Formula; Space group; System; Theory; Remark; Result; measured
B2 RhAl; -; under biaxial strain of +1% in the (111) plane; optPBE-vdW; without LO-TO splitting; highest zone-center phonon 277 cm⁻¹; -
wurtzite CdS; P6₃mc, #186; +1.5% axial strain along [11̄00] at fixed cross-section; HSE; -; theoretical band gap 1.93 eV; unstrained CdS (wurtzite, P63mc): band gap 2.5 eV (bulk)
Ni₃Pb; I4/mmm, #139; -; PET-OMat-S (machine-learned potential); -; volume 13.7 Å³ per atom; -
Sn2Ge9Si; P3m1; -; PET-MAD-S 1.6 (machine-learned potential); -; lowest optical phonon at the zone centre (negative if imaginary) 31.49 cm⁻¹; -
Mo₂SiC; Imm2, #44; -; r²SCAN; -; lowest optical phonon at the zone centre (negative if imaginary) 161.2 cm⁻¹; -
Mg₄ZnTe₅; I4̄m2, #119; -; r²SCAN; -; hole mass (harmonic mean over directions) 0.450 m_e; -
Ba₂Er₂O₅; C2/m, #12; -; MACE-MPA-0 (machine-learned potential); -; lowest optical phonon at the zone centre (negative if imaginary) 77.31 cm⁻¹; -
Si₃C; C2/m, #12; under biaxial strain of +1.5% in the (001) plane; GGA-PBEsol; -; longest distance from Si to its first shell of neighbours 2.501 Å; -
YInO3; Pnma; +1.5% biaxial strain in the (001) plane; HSE; -; "theoretical smallest direct gap 4.174 eV; energy relative to the unstrained cell 4.856 meV/atom; mean in-plane stress, positive in tension 3.953 GPa"; -
Ba₃Cd₂Sb₄; C2/m, #12; -; HSE12; -; volume 35.4 Å³ per atom; volume 34.31 Å³/atom (120 K, diffraction)
ZnVGe; P4/nmm, #129; -; r2SCAN+D3(BJ)-ATM; -; volume 14.7 Å³ per atom; -
MgLaY; I4mm, #107; -; GGA-PBEsol; -; lowest optical phonon at the zone centre (negative if imaginary) 97.36 cm⁻¹; -
Nb₃Cr; P4/mmm, #123; -; optPBE-vdW; -; "density of states within about 0.2 eV of the Fermi level 1.181 states/eV per atom; mean Fermi velocity 4.416 10⁵ m/s"; -
MgAl₂Se₄; I4̄, #82; -; DFT-LDA; -; electron effective mass 0.22 electron masses; -
Y₅AsSb₄; I4/mmm, #139; -; MS-PBEl; -; theoretical band gap 0.00 eV; -
LaAg₃Al₂; P6/mmm, #191; -; r²SCAN; -; "lattice constant a 5.776 Å; lattice constant c 4.212 Å; density 7.049 g/cm³; mean distance to the nearest neighbour 2.794 Å; mean distance from Ag to its 8 nearest neighbours 2.787 Å"; a = 5.565, c = 4.521 Å (diffraction)
Ca2MgNSb; P4/mmm; -; optPBE-vdW; -; "shear modulus (Hill average) 51.98 GPa; Young's modulus (Hill average) 122.5 GPa; elastic constant C11 128.7 GPa; elastic constant C12 17.11 GPa; elastic constant C13 38.06 GPa; elastic constant C33 129.2 GPa"; -
Ti₆O; P3̄1m, #162; uniaxial [0001] strain of +3.6%; r²SCAN; -; volume 15.5 Å³ per atom; unstrained Ti6O (P-31m): volume 15.43 Å³/atom (diffraction)
Ga₃Al₂AsSb₄; Imm2, #44; -; HSE; -; theoretical smallest direct gap 0.997 eV; -
Cr₂MoFe; R3̄m, #166; -; WC; -; "density of states within about 0.4 eV of the Fermi level 1.125 states/eV per atom; largest spin moment on one atom 1.918 μB"; -
Ag₄SiGeSe₆; Cm, #8; -; MACE-MPA-0 (machine-learned potential); without LO-TO splitting; highest zone-center phonon 389 cm⁻¹; -
Sr₂Pd₂Mn₂SiGe₃; C2, #5; -; optB86b-vdW; -; "density of states within about 0.4 eV of the Fermi level 0.597 states/eV per atom; spin polarisation near the Fermi level 4.03 %; largest spin moment on one atom 2.996 μB"; -
GaAl₃BAs₅; R3m, #160; under biaxial strain of +1.5% in the (0001) plane; r²SCAN; -; "energy relative to the unstrained cell 5.034 meV/atom; mean in-plane stress, positive in tension 2.485 GPa"; -
TaNbN₂; Fmmm, #69; -; GGA-PBEsol; -; "transverse speed of sound in a polycrystal 2.738 km/s; elastic Debye temperature 396.3 K"; -
NaSnAs; R3m, #160; -; r²SCAN; -; "density 4.361 g/cm³; mean distance to the nearest neighbour 2.828 Å; lattice constant a 4.012 Å; lattice constant c 17.75 Å; mean distance from the Na site to its 14 nearest neighbours 3.631 Å"; -
SrPdP; I4₁md, #109; uniaxial [100] strain of -1%; r²SCAN; -; "density of states within about 0.2 eV of the Fermi level 0.415 states/eV per atom; energy relative to the unstrained cell 0.646 meV/atom; uniaxial stress, positive in tension -0.929 GPa"; -
MoPt₂Al; P4/mmm, #123; -; r²SCAN; -; "density 14.47 g/cm³; mean distance to the nearest neighbour 2.688 Å; lattice constant a 2.772 Å; lattice constant c 7.661 Å; mean distance from the Pt site to its 12 nearest neighbours 2.752 Å"; -
Mg3HgTe4; P-43m; +1.5% uniaxial strain along [001]; DD-RSH-CAM; -; theoretical smallest direct gap 2.292 eV; -
Mg4S2SeTe; Cm; -; GGA-PBEsol; without LO-TO splitting; highest zone-center phonon 335 cm⁻¹; -
β-W; -; under biaxial strain of -1.2% in the (110) plane; GFN1-xTB (tight binding); -; lowest optical phonon at the zone centre (negative if imaginary) 35.50 cm⁻¹; -
BaZn; R3̄m, #166; -; r²SCAN; -; phonon-limited resistivity at 300 K 52.8 μΩ cm; -
Li₂HgTe₂; I4/mmm, #139; -; evGW0@r2SCAN; -; theoretical band gap 1.67 eV; -